First-principles data

Bi2 O1 S2 [P4/nmm, No. 129], +6.75% shear strain between [001] and [100]
functional: r2SCAN+D3(BJ)
lowest optical phonon at the zone centre (negative if imaginary): 22.95 cm⁻¹

niobium diphosphide [C2/m, No. 12]
functional: r2SCAN meta-GGA
formation energy: -0.77 eV per atom

V2MoSi [Ama2]
functional: SG4
remark: doubtful: the average over energy may be far from the value at the Fermi level itself, and can even change the other way
density of states within about 0.2 eV of the Fermi level: 0.754 states/eV per atom

Al1 Ga1 Ru3 W1 [I4/mmm, No. 139]
functional: DFT-LDA
density of states within about 0.4 eV of the Fermi level: 0.562 states/eV per atom

Cd3SnS2Te2 [P3m1], at 6 GPa
functional: GGA-PBEsol
volume: 27.4 Å³ per atom

Al2 Bi3 Ga1 [Imm2, No. 44]
functional: PET-OMat-S (machine-learned potential)
formation energy: 0.09 eV per atom

bismuth telluride [R3̄c, No. 167]
functional: HSE06 hybrid DFT
volume: 37.9 Å³ per atom
experimental value: Bi2Te3 (R-3m): volume = 33.87 Å³/atom (diffraction)

Al1 Ni1 P1 Se1 [R3m, No. 160]
functional: GGA-PBEsol
elastic constant C13: 72.97 GPa
elastic constant C33: 93.58 GPa
elastic constant C44: 9.35 GPa
Poisson's ratio (Hill average): 0.410
longitudinal speed of sound in a polycrystal: 5.112 km/s
transverse speed of sound in a polycrystal: 1.998 km/s

Mo3 Pd2 V3 [R32, No. 155]
functional: GGA-PBEsol
density of states within about 0.2 eV of the Fermi level: 1.383 states/eV per atom
shear modulus (Hill average): 88.89 GPa
Young's modulus (Hill average): 237.4 GPa
elastic constant C11: 353.4 GPa
elastic constant C12: 183.1 GPa
elastic constant C13: 190.8 GPa

Ge1 Hf1 N4 Sn2 [Cm, No. 8]
functional: RS-DDH
theoretical band gap: 1.85 eV

Al2 As1 In4 Sb5 [P3m1, No. 156], +2% biaxial strain in the (0001) plane
functional: HISS
volume: 32.4 Å³ per atom

rock-salt lead telluride [Fm3̄m, No. 225], +3.6% uniaxial strain along [111]
functional: SG4
energy relative to the unstrained cell: 5.157 meV/atom
uniaxial stress, positive in tension: 1.436 GPa

Ag3 Ni1 Pd1 [P2/m, No. 10]
functional: EAM (force field)
lowest optical phonon at the zone centre (negative if imaginary): 47.86 cm⁻¹

ZrV3P2 [I4mm]
functional: r2SCAN meta-GGA
density: 5.967 g/cm³
mean distance to the nearest neighbour: 2.508 Å
lattice constant a: 3.569 Å
lattice constant c: 13.37 Å
mean distance from the Zr site to its 5 nearest neighbours: 2.595 Å

ordered Cd₀.₇₅Zn₀.₂₅Se₀.₂₅Te₀.₇₅ [Pmm2, No. 25]
functional: PET-OMAD-S (machine-learned potential)
bulk modulus: 44 GPa

O1 Se5 Zn6 [Pm, No. 6], on the lattice of Zn6S5O
functional: PBEsol+D3(BJ)
remark: doubtful: the gap is so narrow that the bands may be crossed or inverted
theoretical smallest direct gap: 0.126 eV

Li2CdI4 [P-42m], +2.4% biaxial strain in the (001) plane
functional: HSE06 hybrid DFT
theoretical smallest direct gap: 3.651 eV

MgCd3O4 [P-43m], -1.5% uniaxial strain along [110]
functional: r2SCAN meta-GGA
volume: 15.0 Å³ per atom

Bi1 Na2 Rb1 [Fm3̄m, No. 225]
functional: HSE06 hybrid DFT
lattice constant a: 8.024 Å
density: 4.377 g/cm³
mean distance to the nearest neighbour: 3.475 Å

HfMgAl2 [P4/mmm]
functional: GGA-PBEsol
elastic Debye temperature: 432.9 K

cesium orthoborate [P6₃/m, No. 176]
functional: GGA-PBEsol
remark: doubtful
static dielectric constant: 5.8

MgY3N [Pm-3m]
functional: MACE-MPA-0 (machine-learned potential)
formation energy: -0.74 eV per atom

Nb10GaGe [C2/m]
functional: PET-MAD-S 1.6 (machine-learned potential)
bulk modulus: 142 GPa

K1 Lu1 O2 [P6₃/mmc, No. 194]
functional: PET-OMAD-S (machine-learned potential)
bulk modulus: 61 GPa

Al1 B2 N3 [Imm2, No. 44]
functional: LAK
theoretical band gap: 4.18 eV

ordered PbMgS₁.₅Se₀.₅ [Pmm2, No. 25]
functional: WC
volume: 29.4 Å³ per atom

lanthanum copper oxysulfide [P4/nmm, No. 129]
functional: GGA-PBEsol
shear modulus (Hill average): 46.47 GPa
Young's modulus (Hill average): 119.8 GPa
elastic constant C11: 189.3 GPa
elastic constant C12: 52.98 GPa
elastic constant C13: 65.51 GPa

strontium aluminum niobate [Fm3̄m, No. 225], +1.5% uniaxial strain along [111]
functional: GGA-PBEsol
energy relative to the unstrained cell: 2.339 meV/atom
uniaxial stress, positive in tension: 4.265 GPa

lanthanum oxyselenide [P3̄m1, No. 164]
functional: r2SCAN meta-GGA
theoretical band gap: 2.77 eV

As1 B3 N2 [I4̄m2, No. 119], +1.5% uniaxial strain along [110]
functional: r2SCAN meta-GGA
remark: without LO-TO splitting
highest zone-center phonon: 1000 cm⁻¹

stannite Cu₂HgSiTe₄ [I4̄2m, No. 121]
functional: GGA-PBEsol
formation energy: -0.08 eV per atom

Sc2Cd [P63/mmc]
functional: r2SCAN+rVV10
density of states within about 0.2 eV of the Fermi level: 0.534 states/eV per atom